Calculated properties

[r²SCAN+rVV10] NaGaBr₄ (No. 62): Na phonon band center = 123 1/cm, Ga phonon band center = 193 1/cm, Br phonon band center = 100 1/cm
[r²SCAN+rVV10] 2H-NbS₂: average phonon wavenumber = 252 1/cm, first-moment Debye temperature = 483 K, largest phonon band gap = 0 1/cm, vibrational energy at 0 K = 46.8 meV atom⁻¹, constant-volume specific heat capacity at 298 K = 0.417 J/(g K) [expt.: Debye temperature = 259 K (2H, calorimetric, heat capacity)]
[r²SCAN+U] Mn₃Ga₂O₈ (No. 12): Mn phonon band center = 304 1/cm, Ga phonon band center = 232 1/cm, O phonon band center = 477 1/cm
[r²SCAN] Ag₃O (No. 162): Ag phonon band center = 110 1/cm, O phonon band center = 300 1/cm